Calculated properties

We ran DFT-PBE on In2Al3Sb5 (R3m) and found that its calculated minimum direct band gap is 0.353 eV.
We ran DFT-PBEsol on Li$_{7}$SbO$_{6}$ (R3) and found that its density ρ is 3.422 g/cm3, its mean nearest-neighbor separation is 1.919 Å, its a-axis length is 5.553 Å, its c lattice constant is 14.52 Å and its average nearest-neighbor distance at the 6-coordinate Sb site is 2.016 Å. Experiment gives it a = 5.393, c = 15.084 Å (diffraction).
When niobium telluride (Nb$_{3}$Te$_{4}$) (P6$_{3}$/m) ((0001)-plane biaxial strain: +0.5%) is calculated with DFT-PBE, the atomic volume is 26.3 Å3/atom. Experiment gives unstrained Nb3Te4 (P63/m) a volume of 25.69 Å³/atom (diffraction).
We ran DFT (LDA) on rocksalt indium nitride (remark: doubtful) and found that its N(E) within ~0.2 eV of E$_{F}$ is 0.030 states/eV per atom.
We ran rev-vdW-DF2 on indium gallium phosphide (InGa$_{2}$P$_{3}$) (I-4m2) (uniaxial ε_[100] = -3.6%, ε$_{⊥}$ = 0) and found that its electron band mass is 0.08 m_0.
When Si2CGe (Cm) (+2% biaxial strain in the (001) plane, other dimensions held) is calculated with DFT-PBEsol (remark: doubtful), the E$_{strained}$ − E$_{unstrained}$ is 9.592 meV atom⁻¹.
We ran DFT-PBEsol on barium titanium zirconium oxide (Ba$_{2}$TiZrO$_{6}$) (P4/mmm) (under an applied pressure of 12 GPa) and found that its atomic volume is 12.9 Å3/atom.
We ran DFT-PBEsol on tin monophosphide (P-6m2) and found that its atomic volume is 21.0 Å3/atom.
We ran DFT-r2SCAN on the Mo-Ir-Cu-Al compound Mo$_{3}$IrCuAl$_{3}$ (P3m1) and found that its N(E) within ~0.2 eV of E$_{F}$ is 0.468 states/eV per atom.
We ran revPBE on indium gallium oxide (InGaO$_{3}$) (R3c) and found that its calculated band gap E$_{g}$ is 1.21 eV. In experiments on InGaO3 (β-Ga2O3 type, C2/m), the band gap is 3.3 eV (approximate).
When Pb$_{3}$SSe$_{2}$ (Immm) is calculated with DFT-PBEsol (remark: doubtful: it includes the strain energy of another functional's geometry), the formation enthalpy is -0.54 eV/atom.
We ran DFT-r2SCAN on magnesium antimonate (Cmmm) (remark: doubtful) and found that its directionally averaged hole effective mass (harmonic mean) is 2.941 m_0.
When GeSi$_{15}$ (Amm2) ((010)-plane biaxial strain: +1.5%) is calculated with GFN1-xTB (tight binding), the directionally averaged hole effective mass (harmonic mean) is 0.303 m_0, the E$_{strained}$ − E$_{unstrained}$ is 5.054 meV atom⁻¹ and the mean in-plane stress σ$_{∥}$ (positive = tensile) is 2.394 GPa.
We ran DFT-PBEsol on sodium copper fluoride (Na$_{2}$CuF$_{4}$) (P2$_{1}$/c) ((100)-plane biaxial strain: +0.75%) and found that its a-axis length is 3.282 Å, its cell length b is 9.285 Å, its c lattice constant is 5.673 Å, its density ρ is 3.569 g/cm3, its mean nearest-neighbor separation is 2.018 Å and its minimum first-shell distance around F is 1.905 Å. When Na2CuF4 (P21/c) is measured, a = 3.267 Å (single crystal, single-crystal X-ray diffraction, on the paper's own axes).
We ran DFT-PBE on sodium lanthanum titanate (Pmm2) (under an applied pressure of 10 GPa) (remark: doubtful) and found that its electron band mass is 0.55 m_0.
When Cr3Si-type Mo$_{3}$Al ((001)-plane biaxial strain: -1.2%) is calculated with LDA (VWN), the N(E) within ~0.2 eV of E$_{F}$ is 0.421 states/eV per atom.
We ran DFT-PBEsol on Sn$_{2}$GeSi$_{3}$N$_{8}$ (Pm) and found that its electron band mass is 0.34 m_0.
We ran SCAN on the Mn-Fe-Pd-Ni compound MnFePdNi$_{9}$ (P4mm) and found that its net spin moment is 1.09 Bohr magnetons per atom.
We ran GFN1-xTB (tight binding) on wurtzite germanium carbide (initial structure: wurtzite) and found that its K$_{0}$ is 160 GPa.
We ran MACE-MPA-0 (machine-learned potential) on iridium cobalt silicide (IrCo$_{4}$Si$_{10}$) (I4/mmm) (remark: without LO-TO splitting) and found that its maximum zone-center phonon frequency (no LO-TO splitting) is 368 cm⁻¹.
We ran DFT-PBE on B2 ZrRu (Pm-3m) and found that its N(E) within ~0.2 eV of E$_{F}$ is 0.314 states/eV per atom, its average electron speed at the Fermi level is 6.586 10⁵ m/s, its VRH shear modulus G is 80.12 GPa, its Hill-averaged Young's modulus is 209.7 GPa, its elastic constant C$_{11}$ is 333.6 GPa and its elastic constant C$_{12}$ is 107.6 GPa.
We ran vdW-DF-C09 on sodium lanthanum vanadium oxide (NaLaVO$_{4}$) (I4mm) and found that its net spin moment is 0.11 Bohr magnetons per atom.
When Cs$_{2}$ClBr (P4/mmm) is calculated with DFT-PBEsol, the lowest q = 0 optical phonon frequency ν$_{opt}$ (minus sign if imaginary) is 34.57 cm⁻¹, the relative permittivity ε$_{r}$ (electronic contribution, averaged over directions) is 3.084, the direction-averaged n(0) is 1.756 and the birefringence Δn (n$_{e}$ − n$_{o}$) is 0.003.
We ran r²SCAN+rVV10 on chromium molybdenum carbide (CrMoC) (I-4m2) and found that its N(E) within ~0.2 eV of E$_{F}$ is 0.624 states/eV per atom.